DFT results

γ-titanium aluminide (biaxially strained by +1.5% in the (001) plane) was studied in DFT-PBE, where its density of states within about 0.2 eV of the Fermi energy equals 0.930 states/eV per atom, its Fermi-surface average of v$_{F}$ equals 3.630 10⁵ m/s, its Drude plasma energy ħω_p averaged over directions equals 4.732 eV, its ab-plane unscreened plasma frequency equals 4.893 eV, its intraband plasma energy for polarisation parallel to the c axis equals 4.393 eV and its bulk resistivity × MFP, directional mean equals 9.040 10⁻¹⁶ Ω m².
Within DFT-PBE, copper (Cu) (at 12 GPa) is found to have a density of states within about 0.2 eV of the Fermi energy of 0.291 states/eV per atom, a Fermi-surface average of v$_{F}$ of 11.12 10⁵ m/s, a Drude plasma energy ħω_p averaged over directions of 9.221 eV and a bulk resistivity × MFP, directional mean of 6.462 10⁻¹⁶ Ω m². In the lab, Cu (Fm-3m) at ambient pressure shows a plasma energy of 8.8 eV (Drude fit to optical data).
Within DFT-PBEsol, AlAg (R-3m) is found to have a density of states within about 0.2 eV of the Fermi energy of 0.321 states/eV per atom, a Fermi-surface average of v$_{F}$ of 10.03 10⁵ m/s, a Drude plasma energy ħω_p averaged over directions of 8.079 eV, an ab-plane unscreened plasma frequency of 8.510 eV, an intraband plasma energy for polarisation parallel to the c axis of 7.139 eV and a bulk resistivity × MFP, directional mean of 8.467 10⁻¹⁶ Ω m².
rhombohedral TiNaSe$_{2}$ (R-3m, no. 166) (cell parameters taken from NaTiS$_{2}$) was studied in DFT-PBE, where its density of states within about 0.2 eV of the Fermi energy equals 0.580 states/eV per atom and its Fermi-surface average of v$_{F}$ equals 3.302 10⁵ m/s.
Within DFT-r2SCAN, beta1-AlCu$_{3}$ is found to have a density of states within about 0.2 eV of the Fermi energy of 0.258 states/eV per atom, a Fermi-surface average of v$_{F}$ of 12.13 10⁵ m/s, a Drude plasma energy ħω_p averaged over directions of 9.279 eV and a bulk resistivity × MFP, directional mean of 7.112 10⁻¹⁶ Ω m².
α-Ti (P63/mmc) (at 9 GPa) was studied in DFT-r2SCAN, where its density of states within about 0.2 eV of the Fermi energy equals 0.844 states/eV per atom, its Fermi-surface average of v$_{F}$ equals 3.155 10⁵ m/s, its Drude plasma energy ħω_p averaged over directions equals 4.157 eV, its ab-plane unscreened plasma frequency equals 4.085 eV, its intraband plasma energy for polarisation parallel to the c axis equals 4.298 eV and its bulk resistivity × MFP, directional mean equals 11.42 10⁻¹⁶ Ω m². In experiments on Ti (P63/mmc) at ambient pressure, the plasma energy is 2.52 eV (Drude fit by eye to infrared optical constants).
molybdenum (Mo) (+2% strain applied along the [111] axis) was studied in DFT-PBEsol, where its density of states within about 0.2 eV of the Fermi energy equals 0.617 states/eV per atom, its Fermi-surface average of v$_{F}$ equals 8.084 10⁵ m/s, its Drude plasma energy ħω_p averaged over directions equals 8.751 eV, its ab-plane unscreened plasma frequency equals 8.736 eV, its intraband plasma energy for polarisation parallel to the c axis equals 8.782 eV and its bulk resistivity × MFP, directional mean equals 5.933 10⁻¹⁶ Ω m². When Mo (Im-3m) is measured, the product of resistivity and mean free path is 7.7 10⁻¹⁶ Ω m² (film, 295 K, by Fuchs' model, Fuchs-Sondheimer fit of resistivity against thickness). When unstrained Mo (Im-3m) is measured, the plasma energy is 5.78 eV (from infrared Drude fit, optical) and the plasma energy is 7.5 eV.
rock-salt boron phosphide was studied in PBE+D3, where its density of states within about 0.2 eV of the Fermi energy equals 0.380 states/eV per atom, its Fermi-surface average of v$_{F}$ equals 10.95 10⁵ m/s and its E − E$_{ZB}$ equals 1044 meV atom⁻¹.
Within WC, α-magnesium (at 0.5 GPa) (remark: doubtful) is found to have a density of states within about 0.2 eV of the Fermi energy of 0.371 states/eV per atom.
Within DFT-PBEsol, trigonal ditantalum boride (Ta$_{2}$B) (P-3m1, no. 164) (cell parameters taken from Ta$_{2}$C) is found to have a density of states within about 0.2 eV of the Fermi energy of 0.622 states/eV per atom, a Fermi-surface average of v$_{F}$ of 4.353 10⁵ m/s, a Drude plasma energy ħω_p averaged over directions of 5.163 eV, an ab-plane unscreened plasma frequency of 5.584 eV, an intraband plasma energy for polarisation parallel to the c axis of 4.198 eV and a bulk resistivity × MFP, directional mean of 8.866 10⁻¹⁶ Ω m².
Within r2SCAN+rVV10, tetragonal yttrium disilicide (YSi$_{2}$) (I4/mmm, no. 139) is found to have a density of states within about 0.2 eV of the Fermi energy of 0.316 states/eV per atom and a Fermi-surface average of v$_{F}$ of 8.441 10⁵ m/s.
Within DFT-PBEsol, trigonal Be$_{2}$HgP$_{2}$ (P-3m1, no. 164) is found to have a density of states within about 0.2 eV of the Fermi energy of 0.219 states/eV per atom.
Within DFT-PBEsol, B2 cobalt aluminide (Pm-3m, no. 221) (+2% strain applied along the [001] axis) is found to have a density of states within about 0.2 eV of the Fermi energy of 0.421 states/eV per atom, a Drude plasma energy ħω_p averaged over directions of 4.033 eV, an ab-plane unscreened plasma frequency of 3.900 eV, an intraband plasma energy for polarisation parallel to the c axis of 4.286 eV, a bulk resistivity × MFP, directional mean of 16.29 10⁻¹⁶ Ω m² and a (ρλ)_ab of 18.98 10⁻¹⁶ Ω m².
PdAl (P213) was studied in DFT-r2SCAN, where its density of states within about 0.2 eV of the Fermi energy equals 0.245 states/eV per atom.
Within DFT (LDA), ScCo2Si2 (I4/mmm) is found to have a density of states within about 0.2 eV of the Fermi energy of 0.485 states/eV per atom.
Within DFT-PBEsol, Pd2In3 (P-3m1) is found to have a density of states within about 0.2 eV of the Fermi energy of 0.285 states/eV per atom, a Drude plasma energy ħω_p averaged over directions of 5.673 eV, an ab-plane unscreened plasma frequency of 6.069 eV, an intraband plasma energy for polarisation parallel to the c axis of 4.784 eV, a bulk resistivity × MFP, directional mean of 14.56 10⁻¹⁶ Ω m² and a (ρλ)_ab of 13.03 10⁻¹⁶ Ω m².